Computed values

AuIn (P63/mmc); DFT (LDA); density of electronic states g(E) within roughly 0.2 eV on either side of the Fermi level: 0.409 states/eV per atom; average Fermi velocity: 10.48 10⁵ m/s
2H-molybdenum(IV) telluride, +1% [0001] uniaxial strain; r²SCAN+rVV10; atomic volume: 25.9 Å^3/atom [experimental value: unstrained MoTe2 (P63/mmc): volume = 24.96 Å³/atom (diffraction)]
ordered SrMg0.5Zn0.5 (P4mm, No. 99); hybrid DFT (HSE06); heat of formation: -0.02 eV/atom
ordered HfTe2.5Se0.5 (Pm, No. 6); r²SCAN+D3(BJ); ρ: 7.886 g cm⁻³; mean nearest-neighbour distance: 2.791 Å; lattice parameter a: 5.807 Å; unit-cell edge length b: 3.901 Å; cell parameter along the c axis: 10.09 Å; conventional unit cell angle β: 98.45 °
Ca6GeO8 (Fm-3m, No. 225); DFT (r2SCAN); static k value: 11.6
AuAgY2Ba2Se2Te4 (Amm2, No. 38); WC (remark: doubtful: it includes the strain energy of another functional's geometry); heat of formation: -1.36 eV/atom
TiRb2BrCl5 (I4mm, No. 107); DFT (r2SCAN); static k value: 7.4
Mo8W2NbTa (P-1, No. 2), biaxially strained by +1.2% in the (100) plane; DFT (r2SCAN) (remark: doubtful); elastic strain energy: 5.985 meV atom⁻¹
IrCu2Ti (Pmm2, No. 25); DFT (r2SCAN); density of electronic states g(E) within roughly 0.2 eV on either side of the Fermi level: 0.508 states/eV per atom; average Fermi velocity: 3.703 10⁵ m/s; isotropically averaged Drude plasma energy: 3.981 eV; product of resistivity and electron mean free path, averaged over directions: 13.74 10⁻¹⁶ Ω m²
CdMgSSe (P3m1, No. 156), biaxially strained by -1% in the (0001) plane; DFT (r2SCAN); atomic volume: 25.4 Å^3/atom
ilmenite-type zinc metagermanate; DFT (r2SCAN); heat of formation: -1.76 eV/atom
AlGaCdSSe3 (P1, No. 1), (001) in-plane biaxial strain of +2%, no out-of-plane cell relaxation; DFT (PBEsol); elastic strain energy: 4.551 meV atom⁻¹; average of the two in-plane principal stresses (tension taken as positive): 1.427 GPa
Al2B2SbAs3 (Cm, No. 8); r²SCAN+D4 (remark: doubtful: it includes the strain energy of another functional's geometry); heat of formation: 0.00 eV/atom
AlCrH6 (R-3, No. 148); hybrid DFT (HSE06) (remark: without LO-TO splitting); highest optical phonon frequency at Γ: 2042 cm-1
α-silver aluminium oxide; hybrid DFT (HSE06) (remark: doubtful: it includes the strain energy of another functional's geometry); energy difference ΔE with respect to the P63/mmc phase: -0.31 meV atom⁻¹
Mn2Ta3 (R-3m, No. 166); hybrid DFT (HSE06); density of electronic states g(E) within roughly 0.2 eV on either side of the Fermi level: 0.393 states/eV per atom; Voigt–Reuss–Hill shear modulus: 116.2 GPa; VRH-averaged elastic modulus E: 297.8 GPa; elastic modulus C11: 368.4 GPa; elastic modulus C12: 151.3 GPa; elastic modulus C13: 159.0 GPa